Computed values

Formula, Space group, Case, Functional, Remark, Result, measured
CaPbZn, P6_3mc, external pressure of 0.5 GPa, DFT-LDA, -, electronic density of states near the Fermi level (within about 0.2 eV) 0.116 states/eV per atom, -
Cs2F5Hg, P4/mmm, -, HSE12, -, bulk modulus 16 GPa, -
ordered CdS0.6Se0.4, I-4m2, -, r2SCAN+D3(BJ), doubtful: it includes the strain energy of another functional's geometry, ΔH_f -0.80 eV atom⁻¹, -
Pt2Ta3, Fmmm, -, HSE, -, atomic volume 16.9 A^3/atom, -
CHfNZr, I-4m2, -, mBEEF, -, atomic volume 12.1 A^3/atom, -
Pb3S4Sn, C2/m, (001)-plane biaxial strain: -0.75%, r²SCAN, -, atomic volume 25.9 A^3/atom, -
AsLaO4, I4_1/amd, -, GGA-PBEsol, -, atomic volume 14.8 A^3/atom, -
CGaZr2, R-3m, -, r2SCAN+rVV10, -, ΔH_f -0.86 eV atom⁻¹, -
O4SiZn2 phase III, -, (010)-plane biaxial strain: +1%, PET-OMat-S (machine-learned potential), -, atomic volume 13.1 A^3/atom, unstrained O4SiZn2 (R-3): volume = 12.46 Å³/atom (diffraction)
ordered AlP0.5As0.5, Pmn2_1, -, HISS, -, calculated band-gap energy 2.37 eV, -
Na2O4SiSr, I-42m, -, HISS, -, atomic volume 12.9 A^3/atom, -
ordered AlAs0.25Sb0.75, P3m1, uniaxially strained by +1.5% along [0001], GGA-PBEsol, -, "lowest zone-center optical phonon frequency (negative if imaginary) 40.64 cm^-1; Tr(κ_L)/3 at 300 K 23.15 W/m·K; phonon thermal conductivity κ_ph in the plane normal to c at 300 K 24.98 W/m·K; κ_L,c(300 K) 19.47 W/m·K; isotropic average of the lattice thermal conductivity tensor at 300 K in the absence of isotopic disorder 23.49 W/m·K", -
SnZr2, I4/mmm, -, HISS, -, bulk modulus 118 GPa, -
Ag2Hf, P4/nmm, external pressure of 5 GPa, HSE, -, atomic volume 18.5 A^3/atom, -
BaIn2Mg, Fm-3m, -, SOGGA11, -, atomic volume 31.5 A^3/atom, -
C2Ta2Ti, Immm, -, GGA-PBEsol, doubtful: it relaxed to a cell whose proportions differ from the given one's by over 8%, electronic density of states near the Fermi level (within about 0.4 eV) 0.468 states/eV per atom, -
C15 Cr2Ti, -, "uniaxial ε_[111] = +1%, ε_⊥ = 0", r²SCAN, without LO-TO splitting, highest-frequency Γ mode without LO–TO splitting 402 cm^-1, -
MgRh2W, P4/mmm, (100)-plane biaxial strain: +1.5%, HSE, -, atomic volume 14.9 A^3/atom, -
ottemannite (S3Sn2), -, -, HSE, -, lowest zone-center optical phonon frequency (negative if imaginary) 22.71 cm^-1, -
AlGa3Sb2SnTe, Cm, -, HSE, -, alloy formation enthalpy from the I-42m parent compounds Ga4SnSb2Te and Al4SnSb2Te 0.657 meV atom⁻¹, -
CuSn2, C2/m, -, PET-MAD-S 1.6 (machine-learned potential), -, atomic volume 20.7 A^3/atom, -
Zn2SnSiN4, Pm, -, HSE, -, calculated lowest direct bandgap 1.175 eV, -
BiCdFSr, P4/nmm, uniaxially strained by -2% along [110], HSE, without LO-TO splitting, highest-frequency Γ mode without LO–TO splitting 225 cm^-1, -
InPd6Ta, P4/mmm, -, DFT-LDA, doubtful: it includes the strain energy of another functional's geometry, ΔH_f -0.54 eV atom⁻¹, -
AlB2-type B2V, P6/mmm, +3% [0001]/[1-100] shear strain, PET-MAD-S 1.6 (machine-learned potential), -, lowest zone-center optical phonon frequency (negative if imaginary) 433.2 cm^-1, -
Ba2NiO6Pd, P3m1, -, GGA-PBEsol, -, ΔH_f -1.70 eV atom⁻¹, -
Rb2MgSnSe4, I-4, -, rMGGAC, "doubtful: the run may have ended in a false, metastable or unconverged electronic or spin state", conduction-band effective mass 0.51 m_0, -
Ti2Pt2Cu2InAl, P-4m2, -, r2SCAN+rVV10, -, electronic density of states near the Fermi level (within about 0.2 eV) 0.399 states/eV per atom, -
Al2Mg3Se6, R3, -, HSE, -, calculated band-gap energy 3.12 eV, -
HgMg2S3, Cm, -, GGA-PBEsol, -, highest zone-center phonon frequency of the computed cell 354.4 cm^-1, -
Ga3Pt2Sr, P6/mmm, -, HSE, -, atomic volume 18.8 A^3/atom, -
MgPd3Ag2, P-3m1, -, r²SCAN, -, electronic density of states near the Fermi level (within about 0.2 eV) 0.192 states/eV per atom, -